At the MS2 level, ordered RbZnP₀.₅As₀.₅ (space group P6̄m2, No. 187) shows a volume of 27.1 Å³/atom.

According to rMS-RPBEl, CrTa₃ (space group Pm3̄n, No. 223) has a volume of 16.8 Å³/atom.

At the r2SCAN+D3(BJ) level, V₂ZrCaO₈ (space group I4̄m2, No. 119) shows a volume of 12.5 Å³/atom.

According to GGA-PBEsol, Pt₃RhHf₂ (space group P4mm, No. 99) has a volume of 16.6 Å³/atom.

At the r2SCAN+rVV10 level, Mo2AlRh (space group I4/mmm) shows a volume of 14.6 Å³/atom.

According to HSE06 hybrid DFT, β-W-type InNb₃ (-0.5% biaxial strain in the (110) plane) has a volume of 18.6 Å³/atom. Measurements on unstrained InNb3 (Pm-3n) find a volume of 18.64 Å³/atom (diffraction).

According to PBEsol+D3(BJ), ordered Hg₀.₂₅Mg₀.₇₅S₀.₇₅Se₀.₂₅ (space group R3m, No. 160) has a volume of 23.4 Å³/atom.

According to rev-vdW-DF2, ordered PbGe₀.₂₅Sn₀.₇₅ (space group P4̄3m, No. 215) has a volume of 39.0 Å³/atom.

According to PET-OMat-S (machine-learned potential), Cu₃Zr₃SiGe₂ (space group P6̄2m, No. 189) has a volume of 16.2 Å³/atom.

At the HSE06 hybrid DFT level, GeNbSi₂C₃Sn (space group Cm, No. 8) shows a volume of 15.1 Å³/atom.

According to HSE12, AuYSTe (space group R3̄m, No. 166) has a volume of 25.3 Å³/atom.

According to r2SCAN+D3(BJ)-ATM, La₂ZnBaO₅ (space group Immm, No. 71) has a volume of 15.6 Å³/atom. In experiments on La2ZnBaO5 (I4/mcm), the volume is 15.38 Å³/atom (diffraction).